Calculated properties

Q: What does LDA give for Sb4AlGaN3P3 (P3m1, trigonal) (on the lattice of In4AlGaN3P3)?
A: The density of states within about 0.4 eV of the Fermi level is 0.305 states/eV per atom.

Task: estimate the PBE result for rhombohedral Bi (R-3m) (remark: doubtful).
Answer: density of states within about 0.4 eV of the Fermi level 0.186 states/eV per atom

Task: estimate the PBEsol result for BiSnInAg9 (Amm2, orthorhombic) (+1.5% uniaxial strain along [100]).
Answer: density of states within about 0.4 eV of the Fermi level 0.289 states/eV per atom, energy relative to the unstrained cell 0.613 meV/atom and uniaxial stress, positive in tension 0.777 GPa

Task: estimate the PBE result for GaInNAs (Pm, monoclinic).
Answer: density of states within about 0.4 eV of the Fermi level 0.115 states/eV per atom

Q: What does PBE give for Ta3Co8Al (R3m)?
A: The density of states within about 0.4 eV of the Fermi level is 1.325 states/eV per atom, the spin polarisation near the Fermi level is -22.94 % and the largest spin moment on one atom is 0.506 μB.

Q: What does PBE give for NiCo3Si8 (Pmmm, orthorhombic)?
A: The density of states within about 0.4 eV of the Fermi level is 0.276 states/eV per atom.

Task: estimate the PBE result for Pt2Ni6GeSi7 (Pm) (-3% biaxial strain in the (001) plane).
Answer: density of states within about 0.4 eV of the Fermi level 0.343 states/eV per atom, energy relative to the unstrained cell 21.16 meV/atom and mean in-plane stress, positive in tension -8.558 GPa

Q: What does r2SCAN give for RuTaS4 (P21/c, monoclinic)?
A: The density of states within about 0.4 eV of the Fermi level is 0.438 states/eV per atom.

Q: What does PBE give for Cu4Nb5Si4 (I4/m, tetragonal) (+0.5% biaxial strain in the (001) plane)?
A: The density of states within about 0.4 eV of the Fermi level is 0.354 states/eV per atom, the energy relative to the unstrained cell is 0.617 meV/atom and the mean in-plane stress, positive in tension is 1.492 GPa.

Q: What does PBE give for honeycomb IrNa2O3 (+2.25% uniaxial strain along [100])?
A: The density of states within about 0.4 eV of the Fermi level is 0.467 states/eV per atom, the spin polarisation near the Fermi level is -41.31 %, the largest spin moment on one atom is 0.606 μB, the energy relative to the unstrained cell is 2.437 meV/atom and the uniaxial stress, positive in tension is 3.323 GPa.
As measured, unstrained IrNa2O3 (C2/m) has an ordered moment of 0.22 μB (single crystal, for Ir, single-crystal neutron diffraction).

Q: What does LDA give for AuMn (Pm-3m, cubic) (-0.5% uniaxial strain along [001])?
A: The density of states within about 0.4 eV of the Fermi level is 0.643 states/eV per atom, the largest spin moment on one atom is 3.478 μB, the energy relative to the unstrained cell is 0.017 meV/atom and the uniaxial stress, positive in tension is -0.055 GPa.
Measurements on unstrained AuMn (phase not stated) find an ordered moment of 4.6 μB (for Mn, neutron diffraction).

Task: estimate the PBEsol result for C14 Laves phase TiFe2 (P63/mmc).
Answer: density of states within about 0.4 eV of the Fermi level 1.308 states/eV per atom, spin polarisation near the Fermi level -10.09 % and largest spin moment on one atom 0.909 μB
Experimentally, TiFe2 (P63/mmc) has an ordered moment of 1.4 μB (for Fe, the largest, on the 6h site, at 4 K).

Task: estimate the PBEsol result for Mo5B2Si (I4/mcm) (+2.4% biaxial strain in the (001) plane, other dimensions held).
Answer: density of states within about 0.4 eV of the Fermi level 0.654 states/eV per atom, energy relative to the unstrained cell 28.41 meV/atom and mean in-plane stress, positive in tension 14.28 GPa

Task: estimate the PBEsol result for WHf2SiO8 (I-4m2, tetragonal) (remark: doubtful).
Answer: density of states within about 0.4 eV of the Fermi level 0.449 states/eV per atom

Task: estimate the optB88-vdW result for Re4S5Se3 (Pm, monoclinic) (-4.5% biaxial strain in the (001) plane, other dimensions held).
Answer: density of states within about 0.4 eV of the Fermi level 0.290 states/eV per atom

Task: estimate the PBEsol result for NiPtRu2Ge4 (Pm, monoclinic) (+2% uniaxial strain along [100]).
Answer: density of states within about 0.4 eV of the Fermi level 0.430 states/eV per atom, energy relative to the unstrained cell 2.799 meV/atom and uniaxial stress, positive in tension 3.055 GPa